* ZnTe in F-43m: PET-OMAD-S (machine-learned potential) volume 28.0 Å³ per atom [experiment: volume 28.08 Å³/atom (diffraction)]
* Sn3GeO4 in P2_1: LDA volume 16.9 Å³ per atom
* sudburyite (PdSb): PBEsol volume 20.1 Å³ per atom [experiment: volume 20.10 Å³/atom (diffraction)]
* YH3 in Fm-3m, -2.4% biaxial strain in the (001) plane: PBEsol volume 8.3 Å³ per atom [experiment: unstrained YH3 (P-3c1): volume 9.57 Å³/atom (diffraction)]
* B2 NiMn in Pm-3m: RPBE volume 12.9 Å³ per atom [experiment: volume 13.23 Å³/atom (diffraction)]
* AuPb2Si2 in Aea2: PBE volume 23.7 Å³ per atom
* SiGe in P6_3/mmc: PET-OMAD-S (machine-learned potential) volume 17.6 Å³ per atom
* NaHZr2O5 in Cm: PBE+D3(BJ) volume 12.9 Å³ per atom
* MgCd2HgTe4 in Cm: SevenNet-l3i5+D3(BJ) (machine-learned potential) volume 34.5 Å³ per atom
* Sc7InN8 in P2/m, at 3 GPa: PBE volume 11.5 Å³ per atom
* Rb3NbSe4 in I-42m: PBE volume 46.9 Å³ per atom
* beta-MoSi2 in P6_222: PET-OMat-S (machine-learned potential) volume 13.5 Å³ per atom [experiment: MoSi2 (I4/mmm): volume 13.42 Å³/atom (diffraction)]
* MgZnSiGeO6 in R3: rigid-ion Morse (force field) volume 9.5 Å³ per atom
* ZrS2 in P-3m1, at 3 GPa: LDA volume 19.7 Å³ per atom
* Cd3S2Se in P-3m1: MACE-MPA-0+D3(BJ) (machine-learned potential) volume 20.9 Å³ per atom
* SnGeSb2S5 in R3m: LDA volume 22.4 Å³ per atom
* CuO in P4_2/mmc, +2.4% uniaxial strain along [001]: LDA volume 10.5 Å³ per atom [experiment: unstrained CuO (C2/c): volume 9.85 Å³/atom (diffraction)]
* Al5BN6 in P3m1: PET-MAD-S 1.6 (machine-learned potential) volume 9.7 Å³ per atom
* In8Sb5As3 in Pm: PET-OMat-S (machine-learned potential) volume 33.8 Å³ per atom
* GeSiO4 in C2/m: rigid-ion Morse (force field) volume 8.9 Å³ per atom
* Ti4V2CN in P-3m1: SevenNet-0 (machine-learned potential) volume 13.3 Å³ per atom
* ZrSn2GeSi2N8 in Pm, -3% uniaxial strain along [001]: MACE-MPA-0 (machine-learned potential) volume 14.0 Å³ per atom
* SiO2 in Cc, at 6 GPa: non-SCC DFTB (tight binding) volume 11.7 Å³ per atom [experiment: SiO2 (Cc) at ambient pressure: volume 14.65 Å³/atom (diffraction)]
* Mg2ScTaO6 in Pmm2: MACE-MPA-0 (machine-learned potential) volume 14.0 Å³ per atom